First-principles data

| formula | symmetry | case | method | remark | result | measured |
|---|---|---|---|---|---|---|
| rhombohedral Ca4MnO5 | R-3m, No. 166 | - | HSE | - | computed least direct gap 4.28 eV | - |
| Zr6ZnSn | Pm-3 | - | r²SCAN | - | magnetic moment 0.00 μB per atom | - |
| tetragonal Ni2PrSn2 | I4/mmm, No. 139 | - | r²SCAN | - | density 8.06 g/cm³; energy above competing phases 47 meV/atom; states at Fermi level 0.69 per eV per atom | - |
| NaGdSe2 | R-3m | - | HSE | - | highest vibration at Γ, without the longitudinal shift, in HSE06 187 cm⁻¹; strength of the strongest infrared line in HSE06 615 km/mol per formula unit; strength per volume of all the infrared lines in HSE06 8.74 km/mol per Å³; share of the strongest infrared line in the strength of all, in HSE06 67 %; frequency of the strongest infrared line in HSE06 131 cm⁻¹ | - |
| tetragonal ordered BeTe0.6Se0.4 | I-4m2, No. 119 | (116) slab | r2SCAN+rVV10 | - | surface energy 0.70 J/m² | - |
| rhombohedral cuprous chromite | R-3m, No. 166 | - | r2SCAN+U | - | density 5.62 g/cm³; energy above competing phases -50 meV/atom | - |
| monoclinic Ge3Ni2O8 | C2/m, No. 12 | temperature: 300 | Boltzmann equation in the hybrid HSE06 | without scattering by spins | mean lattice thermal conductivity at 300 K by the Boltzmann equation in HSE06 17.19 W/(m K); lattice thermal conductivity in its worst direction at 300 K by the Boltzmann equation in HSE06 12.69 W/(m K); ratio of the best direction's lattice thermal conductivity to the worst's at 300 K by the Boltzmann equation in HSE06 1.70 | - |
| tetragonal Nb8Ru | I4/mmm, No. 139 | - | isotropic Eliashberg theory in PBEsol | - | superconducting temperature by isotropic Eliashberg theory 3.0 K | - |
| B11 CuTi | - | - | r²SCAN | - | formation energy -0.14 eV per atom | formation enthalpy -19.2 kJ/mol (powder, high-temperature calorimetry) |
| monoclinic B10Cs2Na2O17 | C2/c, No. 15 | - | r²SCAN | - | computed band gap 5.39 eV | - |
| rhombohedral ordered CdTe0.5S0.5 | R3m, No. 160 | - | HSE06+D3 | - | computed band gap 0.92 eV | - |
| tetragonal CdHg2Se2Te | I-4m2, No. 119 | start: HSE06 | G0W0 from HSE06 with spin-orbit coupling | - | margin of the class by G0W0 0.25 eV; inversion energy by G0W0 (negative if inverted) 0.25 eV | - |
| monoclinic Fe13Ge2 | C2/m, No. 12 | - | r²SCAN | - | formation energy -0.05 eV per atom | - |
| orthorhombic ordered Mg0.8Zn0.2Se | Cmc21, No. 36 | - | r²SCAN | - | density 3.62 g/cm³; energy above competing phases 7 meV/atom; cohesive energy 3.44 eV/atom | - |
| Sc4NS3 | Cmmm | spin-orbit: if heavy | r2SCAN with the coupling to phonons | - | Sommerfeld coefficient γ in r2SCAN, with any correction for spin-orbit coupling 9.61 mJ/(mol K²) | - |
| Ga4SnSb2Te | I-42m | temperature: 900, carriers: electrons, doping: 19 | r²SCAN | - | rate at which polar phonons scatter electrons in the pure crystal at 900 K 17.1 per ps; electrons' deformation potential 8.1 eV; electronic permittivity, as AMSET was given it 15.6 | - |
| orthorhombic O8Ru3Ti | Immm, No. 71 | (010) slab | r²SCAN | - | surface energy 1.00 J/m² | - |
| rhombohedral FeMgMnO6Ta | R3, No. 146 | - | r2SCAN+U | - | computed band gap 1.73 eV | - |
| Ta3Mo | Cmmm | - | r²SCAN | - | formation energy -0.06 eV per atom | - |
| delafossite O2PdRh | - | - | Boltzmann equation in r2SCAN | - | share of the lattice thermal conductivity that is tunnelling between modes at 300 K by the Boltzmann equation in r2SCAN 0.08 %; mean width of the phonons, as a share of their frequency, at 300 K by the Boltzmann equation in r2SCAN 0.42 % | - |
| tetragonal PbTe2 | I4/mcm, No. 140 | - | r2SCAN+rVV10 | - | width of the hyperbolic range of photon energy 0.00 eV; chroma C* 7; lightness L* 77; redness a* 1; yellowness b* -7; share of sunlight that a flat surface absorbs 52 % | - |
| monoclinic Hf4N6Zr | C2/m, No. 12 | - | Meep, on r2SCAN | - | contrast of the mask's dense lines 99.8 %; mask's difference in best focus between two pitches 12.9 nm | - |
| Cs2AgAlCl6 | Fm-3m | - | HSE | - | computed band gap 3.77 eV | - |
| rhombohedral AlPSeZn | R3m, No. 160 | - | r²SCAN | - | shear modulus 41 GPa; Young's modulus 104 GPa | - |